Simulation summary

| Formula | Symmetry | Case | Theory | Remark | Result | experiment |
|---|---|---|---|---|---|---|
| Mg2BiPO6 | Cmcm | - | DFT-PBEsol | - | volume 12.3 Å³ per atom | Mg2BiPO6 (Pnma): volume = 12.25 Å³/atom (diffraction) |
| Sc4BiSe2 | P21/m | Sb substituting for Bi, 1 in 4 | HISS | - | density of states within about 0.4 eV of the Fermi energy 0.428 states/eV per atom | - |
| Zr2N2Te | P63/mmc | (11-20) facet, 7.3 Å film | HISS | - | EA 4.28 eV | - |
| ordered BeHg0.5Zn0.5Se2 | Cm | As_Se center (next to 3 Be and 1 Zn), 4.17% As | DFT-HSE06 | - | calculated width of the largest electronic gap close to EF 1.928 eV; calculated highest occupied to lowest unoccupied eigenvalue gap 0.000 eV | - |
| Pt3NiAl5 | P3m1 | (11-20) facet, 6.2 Å film | DFT-HSE06 | doubtful: it includes the strain energy of another functional's geometry | surface energy per unit area 1.38 J/m² | - |
| ordered HfAs0.5P0.5 | P63/mmc | (11-20) facet, 9.2 Å film | DFT-PBEsol | - | surface energy per unit area 1.95 J/m² | - |
| SrZnO2 | P3121 | (10-10) facet, 11.4 Å film | HISS | - | EA 1.68 eV | - |
| CaYNi2As2 | P63/mmc | Zn_Ni center, 1 in 12 | DFT-HSE06 | - | density of states within about 0.4 eV of the Fermi energy 0.242 states/eV per atom | - |